DFT results

monoclinic InZnCsAs2 (space group C2/m, no. 12) by HSE06+D3 => enthalpy of formation -0.47 eV per atom
orthorhombic HgBa2Te3 (space group Pnma, no. 62), temperature: 900, bands: hse06, carriers: holes, doping: 19 by perturbation theory (r²SCAN) => ion-clamped dielectric constant passed to AMSET 7.5
tetragonal AlCuSi2As4 (space group I-4, no. 82) by DFT-r2SCAN => bulk modulus 82 GPa
hexagonal GaScS3 (space group P6_1, no. 169) by DFT-r2SCAN => direction-averaged CLTE at 300 K (full QHA with r2SCAN) 8.9 ppm/°C, r²SCAN fraction of the positive part of CTE(300 K) compensated by modes with γ_i < 0 3 %
AgCuHgZnBr6 (space group C2) by r²SCAN+rVV10 => volume 27.2 Å³ per atom
zinc-blende InSb (space group F-43m) by HSE06, on the structure from r²SCAN+rVV10, of the electrons alone, at long wavelengths => HSE06-calculated refractive-index anisotropy Δn 0.000, refractive index n (HSE06) 3.763; vs expt.: refractive index 4 (zincblende, 300 K)
beta-manganese monosulfide by hybrid HSE06, at 300 K with vibrations => vibrationally corrected HSE06 volume V at T = 300 K 22.26 Å³ per atom; vs expt.: volume 21.95 Å³/atom (diffraction)
blossite (copper(II) pyrovanadate) by r²SCAN+U with the gap of HSE06, with independent particles => film k at 365 nm 0.09, film RI at 365 nm 2.55
monoclinic NbTlI3Br2Cl (10-1) surface (space group Cc, no. 9) by r²SCAN+rVV10 => γ_surf 0.16 J m⁻²
Ba2CdTaO6 (space group Fm-3m) by DFT-r2SCAN => crystallographic density D_x 7.48 g/cm³, energy relative to competing phases 80 meV atom⁻¹, cohesive energy (E_coh) 5.67 eV per atom, DOS at the Fermi level 0.51 per eV per atom
BaInP (space group Pnma) by DFT-r2SCAN => net magnetic moment μ 0.00 Bohr magnetons per atom
MgCoMnF6 (space group P42nm), temperature: 300 by Boltzmann equation in r²SCAN+U (remark: without scattering by spins) => average κ_lat (r2SCAN+U, 300 K) 7.10 W/m-K, lowest directional κ_L at 300 K (r2SCAN+U, phonon BTE) 6.63 W/m-K, κ_L,max/κ_L,min at 300 K from the r²SCAN+U phonon BTE 1.20